{"compound": "ringwoodite (magnesium orthosilicate)", "method": "PBEsol", "effective mass of electrons [m_e]": 0.38}
{"compound": "GaScN₂", "space_group": "#156", "method": "PBE", "effective mass of electrons [m_e]": 0.22}
{"compound": "Cd₂SSe", "space_group": "#115", "system": "+2% [001] uniaxial strain", "method": "AM05", "effective mass of electrons [m_e]": 0.08}
{"compound": "wurtzite zinc sulphide", "space_group": "#186", "method": "PBEsol+D3(BJ)", "effective mass of electrons [m_e]": 0.18, "measured": "electron mass = 0.28 m_e (experimental value quoted from Madelung's 1992 compilation)"}
{"compound": "rock-salt strontia", "system": "+1% (111) biaxial strain", "method": "PBEsol", "effective mass of electrons [m_e]": 0.50, "measured": "unstrained SrO (Fm-3m): electron mass = 0.77 m_e (polaron, Hall mobility)"}
{"compound": "TiSi3C4", "space_group": "P-4m2", "system": "-1% biaxial strain in the (001) plane", "method": "r2SCAN", "remark": "doubtful", "effective mass of electrons [m_e]": 0.86}
{"compound": "ScGaAlN3", "space_group": "P3m1", "system": "on the lattice of ScInAlN3", "method": "PW91", "effective mass of electrons [m_e]": 0.46}
{"compound": "YCsTe₂", "space_group": "#166", "method": "LDA", "effective mass of electrons [m_e]": 0.40}
{"compound": "B1 sodium fluoride", "system": "pressure: 4.5 GPa", "method": "mBJ", "effective mass of electrons [m_e]": 0.68}
{"compound": "HgCd₂SSe₂", "space_group": "#119", "method": "r2SCAN", "effective mass of electrons [m_e]": 0.06}
{"compound": "rock-salt barium monoxide", "method": "SCAN", "effective mass of electrons [m_e]": 0.47, "measured": "BaO (phase not stated): electron mass = 0.86 m_e (500 to 700 K, polaron, Hall mobility)"}
{"compound": "Al₂GaBN₄", "space_group": "#121", "system": "+1.6% (100) biaxial strain", "method": "PBEsol", "effective mass of electrons [m_e]": 0.39}
{"compound": "cubic potassium bismuthide", "space_group": "#225", "method": "PBEsol", "remark": "doubtful: the gap is so narrow that the bands may be inverted", "effective mass of electrons [m_e]": 0.04}
{"compound": "ZnMgSe₂", "space_group": "#166", "method": "GLLB-SC", "effective mass of electrons [m_e]": 0.25}
{"compound": "cubic lithium antimonide", "system": "applied [001]–[110] shear of +5.4%", "method": "PBEsol+D3", "remark": "doubtful: differences from other cells or methods may come from unequal k-meshes, smearings or other settings", "effective mass of electrons [m_e]": 0.35}
{"compound": "HfSiC2", "space_group": "P3m1", "method": "PBEsol", "effective mass of electrons [m_e]": 0.34}
{"compound": "MgGeO₂", "space_group": "#166", "method": "SCAN", "effective mass of electrons [m_e]": 0.52}
{"compound": "InScN₂", "space_group": "#115", "method": "PW91+SOC", "effective mass of electrons [m_e]": 0.27}
{"compound": "β-silicon carbide", "system": "+2% [110] uniaxial strain", "method": "rSCAN", "remark": "doubtful: the result may have an error that comes from the set-up or the analysis", "effective mass of electrons [m_e]": 0.30, "measured": "unstrained SiC (3C, F-43m): electron mass = 0.32 m_e (conductivity)"}
{"compound": "hexagonal Na3Sb", "space_group": "P63/mmc", "system": "-1% biaxial strain in the (0001) plane", "method": "PBE+D3(BJ)", "effective mass of electrons [m_e]": 0.07}
{"compound": "antifluorite potassium telluride", "method": "PBEsol", "effective mass of electrons [m_e]": 0.29}
{"compound": "wurtzite ZnO", "space_group": "P63mc", "system": "+0.75% biaxial strain in the (0001) plane", "method": "r2SCAN", "effective mass of electrons [m_e]": 0.19, "measured": "unstrained ZnO (P63mc): electron mass = 0.24 m_e (298 K)"}
{"compound": "sulvanite Cu3NbSe4", "space_group": "P-43m", "method": "PW91", "effective mass of electrons [m_e]": 1.10}
{"compound": "La₂O₂Te (lanthanum oxytelluride)", "space_group": "#139", "system": "+3% (001) biaxial strain", "method": "PBE", "remark": "doubtful", "effective mass of electrons [m_e]": 1.52}
{"compound": "Zn₂MgSe₂Te", "space_group": "#156", "system": "fixed CdZn₂Se₂Te cell", "method": "PBE+D3(BJ)", "effective mass of electrons [m_e]": 0.12}
{"compound": "Zn₂BeS₃", "space_group": "#156", "system": "+3% (101̄0) biaxial strain", "method": "LDA", "effective mass of electrons [m_e]": 0.21}
{"compound": "CsNaS", "space_group": "P4/nmm", "method": "PBEsol", "effective mass of electrons [m_e]": 0.27}
{"compound": "rock-salt BaTe", "space_group": "Fm-3m", "system": "-1% biaxial strain in the (110) plane", "method": "LDA", "remark": "doubtful", "effective mass of electrons [m_e]": 0.34}
{"compound": "CdTe (cadmium telluride)", "system": "pressure: 1 GPa", "method": "r²SCAN+rVV10", "effective mass of electrons [m_e]": 0.09, "measured": "CdTe (zincblende, F-43m) at ambient pressure: electron mass = 0.1 m_e (300 K)"}
{"compound": "InBN₂", "space_group": "#115", "method": "LDA", "effective mass of electrons [m_e]": 0.18}
{"compound": "rock-salt BaS", "space_group": "Fm-3m", "system": "+2% biaxial strain in the (001) plane", "method": "PBEsol", "remark": "doubtful", "effective mass of electrons [m_e]": 0.43}
{"compound": "otavite (cadmium carbonate)", "method": "GLLB-SC", "effective mass of electrons [m_e]": 0.60}